Simulation summary

[r²SCAN+SOC] MgSc₂B₆ in No. 191: formation energy = -0.67 eV/atom
[HSE06] Nb3W2 in R-3m: bulk elastic modulus = 232 GPa
[PBEsol+D3] RbBa2TlI6 in R3 (remark: doubtful): hole effective mass m_h* harmonically averaged over directions = 2.728 m₀
[HSE06] Ag₂GeCdCl₆ in No. 146: theoretical energy band gap = 3.62 eV
[OFR2] chalcopyrite silver aluminum sulfide in No. 122, at 1.5 GPa: theoretical minimum direct band gap = 2.135 eV [expt.: AgAlS2 (I-42d) at ambient pressure: band gap = 3.13 eV (single crystal, room-temperature gap)]
[WC] ScPtCuIn in No. 216: density of states within about 0.2 eV of the Fermi energy = 0.520 states/eV per atom, ⟨v_F⟩ = 5.639 10⁵ m/s
[PET-OMat-S (machine-learned potential)] Rb₃K₃TeS₂Se₃ in No. 146, -1.5% uniaxial strain along [1-100]: softest optical mode frequency at q = 0 (negative if unstable) = 35.73 1/cm
[r²SCAN] CrF4 in P21/c: net spin moment = 0.40 Bohr magnetons per atom
[r²SCAN] Ga₂Al₂P₃Sb in No. 160 (remark: doubtful: the gap is so narrow that the bands may be inverted): electron effective mass m* = 0.13 m₀
[GGA-PBEsol] Mg₂CdZnO₄ in No. 111: bulk elastic modulus = 122 GPa
[PET-OMAD-S (machine-learned potential)] Ag₃Pd in No. 221, on the lattice of Ag3Cu: softest optical mode frequency at q = 0 (negative if unstable) = 136.3 1/cm
[r²SCAN] SrNiAgGa in No. 160: softest optical mode frequency at q = 0 (negative if unstable) = 77.70 1/cm
[r²SCAN] Ba₂SrBr₆ in No. 189: hole effective mass m_h* harmonically averaged over directions = 1.077 m₀
[r²SCAN] InGa₂Bi₃ in No. 119: theoretical density = 7.136 g/cc, mean nearest-neighbor separation = 2.789 Å, unit cell dimension a = 4.582 Å, c-axis length = 19.53 Å, mean bond length between the Bi site and its 4 nearest neighbours = 2.812 Å
[LDA] Pt₃S₄O₂ in No. 146 (remark: doubtful: it includes the strain energy of another functional's geometry): formation energy = -0.56 eV/atom
[r²SCAN] SrPtTeO₆ in No. 149: electron effective mass m* = 2.55 m₀
[MACE-MPA-0 (machine-learned potential)] Hf4InC2As in P-6m2: softest optical mode frequency at q = 0 (negative if unstable) = 55.77 1/cm
[HSE06] Na₃LiSr₂O₄ in No. 8, +1% biaxial strain in the (100) plane: theoretical minimum direct band gap = 4.375 eV
[GGA-PBEsol] Mg₂HgZnTe₄ in No. 160: theoretical energy band gap = 0.53 eV
[PET-OMAD-S (machine-learned potential)] LaInSe₃ in No. 11 (remark: without LO-TO splitting): highest phonon wavenumber at q = 0 (without LO–TO splitting) = 178 1/cm
[r²SCAN] SnGe₁₂Si₃ in No. 156, +3% biaxial strain in the (0001) plane: unit cell dimension a = 4.129 Å, c-axis length = 26.15 Å, theoretical density = 4.621 g/cc, mean nearest-neighbor separation = 2.461 Å, shortest Si–X distance (X in the first shell) = 2.399 Å, distance from Si to its farthest first-shell neighbor = 2.498 Å
[PBEsol0] spinel nickel germanate, +1% biaxial strain in the (001) plane: theoretical energy band gap = 4.47 eV
[TM] GaB₂N₂P in No. 119 (remark: doubtful): electron effective mass m* = 0.40 m₀
[EV93] Mg₃Zn₂Te₅ in No. 119: orientationally averaged electronic relative permittivity ε_r,∞ = 6.073, polarization-averaged long-wavelength refractive index = 2.464, optical anisotropy Δn (n_e − n_o) = -0.041